Calculated properties

Q: What does MACE-MPA-0 (machine-learned potential) give for ordered HgS₀.₈Se₀.₂ (space group R3m)?
A: The bulk modulus B_0 is 46 GPa.

Task: estimate the PET-OMAD-S (machine-learned potential) result for GeSb2Te4 (space group R-3m) (+1% biaxial strain in the (10-10) plane).
Answer: average volume per atom 29 Å³ per atom

Task: estimate the PET-MAD-S 1.6+D3(BJ) (machine-learned potential) result for ordered InP₀.₅As₀.₅ (space group P-4m2).
Answer: softest optical mode frequency at q = 0 (negative if unstable) 59.67 cm-1

Task: estimate the PW91 result for ordered YSc₀.₅In₀.₅N₂ (space group C2/m).
Answer: calculated band gap 1.0 eV

Task: estimate the AM05 result for rock-salt NaI ((111)-plane biaxial strain: -0.5%).
Answer: conduction-band effective mass 0.27 m_e

Q: What does DFT-PBE give for an ultrathin sheet of ordered GaSe₀.₅S₀.₅ (uniaxially strained by +1% along a shortest lattice vector) (remark: doubtful)?
A: The EA is 4.0 eV.

Task: estimate the DFT-PBE result for PdRuNi₂Ge₂Si₂ (space group Pm) (at a pressure of 10 GPa).
Answer: longest Ni bond length in the first coordination shell 2.458 Å and ΔV/V_0 -5.465 %

Task: estimate the PBE+D3(BJ) result for BiNbBr₈ (space group C2/m) (remark: without LO-TO splitting).
Answer: highest Γ-point phonon frequency 277 cm-1

Q: What does DFT-PBEsol give for a sheet of HfNBr (+2% biaxial strain in its plane)?
A: The EA is 4.4 eV.

Task: estimate the PBE+U result for Eu₄Zn₃Si₅ (space group P-6m2).
Answer: formation energy per atom -0.4 eV per atom

Task: estimate the MACE-MPA-0 (machine-learned potential) result for LaTaO₄ (space group P-4m2).
Answer: average volume per atom 13 Å³ per atom
When LaTaO4 (Cmc21) is measured, the volume is 13.70 Å³/atom (diffraction).

Task: estimate the PET-OMat-S (machine-learned potential) result for Cd₂OTe (space group P3m1) (at a pressure of 4 GPa).
Answer: average volume per atom 24 Å³ per atom

Q: What does DFT-PBEsol give for Sr₂RuSnO₆ (space group I4/m) (at a pressure of 2.5 GPa)?
A: The density of states N(E) averaged over approximately E_F ± 0.2 eV is 0.494 states/eV per atom and the near-E_F spin polarization is -99.58 %.

Task: estimate the DFT (LDA) result for NbMoSn₂S₈ (space group Pmm2) ((010)-plane biaxial strain: +0.75%).
Answer: density of states N(E) averaged over approximately E_F ± 0.4 eV 0.452 states/eV per atom

Task: estimate the revTPSS result for D0a NbNi₃.
Answer: density of states N(E) averaged over approximately E_F ± 0.2 eV 0.656 states/eV per atom

Q: What does DFT-PBEsol give for SrMnCoAs₂ (space group I-4m2) ((001)-plane biaxial strain: -1.6%) (remark: doubtful)?
A: The strain energy is 2.052 meV per atom.

Task: estimate the SevenNet-0 (machine-learned potential) result for Co₄GaBi (space group P-6m2).
Answer: average volume per atom 14 Å³ per atom

Q: What does DFT-PBEsol give for PtNiSi₂ (space group Pmn2₁)?
A: The average volume per atom is 14 Å³ per atom.

Task: estimate the DFT-PBE result for beta′-AgZn (space group Pm-3m) (+2.25% uniaxial strain along [110]).
Answer: density of states N(E) averaged over approximately E_F ± 0.2 eV 0.255 states/eV per atom and mean Fermi speed 13.97 10⁵ m/s

Q: What does DFT-PBE give for Cu₃PAs (space group Cmme)?
A: The average volume per atom is 17 Å³ per atom.

Task: estimate the DFT-PBE result for an ultrathin sheet of TaWTe₄.
Answer: formation energy per atom -0.2 eV per atom

Task: estimate the r²SCANh result for ZnSnPSb (space group I2₁2₁2₁) (at the lattice parameters of ZnSnPAs).
Answer: calculated E_g (direct) 0.801 eV

Task: estimate the DFT-PBEsol result for AgZnH₂ (space group P4/mmm).
Answer: density of states N(E) averaged over approximately E_F ± 0.2 eV 0.171 states/eV per atom and mean Fermi speed 10.40 10⁵ m/s

Q: What does PET-MAD-S 1.6 (machine-learned potential) give for HfMo₂N₃ (space group Cm)?
A: The formation energy per atom is -0.9 eV per atom.

Q: What does DFT-PBE give for Hf₂ZrSn₃N₈ (space group P1)?
A: The calculated E_g (direct) is 1.235 eV.

Task: estimate the DFT-PBE result for Cu.
Answer: average volume per atom 12 Å³ per atom
In experiments on it, the volume is 11.60 Å³/atom (diffraction).

Q: What does DFT-PBE give for HfVO₄ (space group P-4m2)?
A: The average volume per atom is 10 Å³ per atom.

Q: What does DFT-PBE give for PbSi₅Ge₆ (space group P3m1) (-2% axial strain in the [0001] direction)?
A: The lattice constant a is 4.050 Å, the cell length c is 19.73 Å, the crystallographic density D_x is 4.641 g cm⁻³, the mean nearest-neighbour distance is 2.431 Å, the smallest first-neighbour distance of germanium is 2.383 Å and the longest Ge bond length in the first coordination shell is 2.736 Å.

Q: What does PBE+U give for Na₂Mn₃PdO₆ (space group P-1)?
A: The lattice constant a is 6.248 Å, the lattice parameter b is 6.256 Å and the cell length c is 6.513 Å.

Q: What does PET-OMAD-S (machine-learned potential) give for w-BN (space group P6₃mc)?
A: The shear modulus (VRH average) is 360.6 GPa, the E_VRH is 813.9 GPa, the elastic stiffness coefficient c11 is 881.5 GPa, the elastic stiffness coefficient c12 is 163.5 GPa, the elastic stiffness coefficient c13 is 47.20 GPa and the elastic stiffness coefficient c33 is 1008 GPa.
Experiment gives BN (cubic, F-43m) a shear modulus of 409 GPa (isotropic average). Experiment gives BN (hexagonal, P63/mmc) a Young's modulus of 85.5 GPa (ceramic, 298 K, hot-pressed, parallel to pressing direction).

Q: What does DFT (LDA) give for MnO (space group I-4m2) ((001)-plane biaxial strain: -1.5%)?
A: The ε_zz (z normal to the (001) plane) is 2.445 %.

Task: estimate the DFT-PBE result for Hg₂AsI (space group R3m).
Answer: formation energy per atom -0.1 eV per atom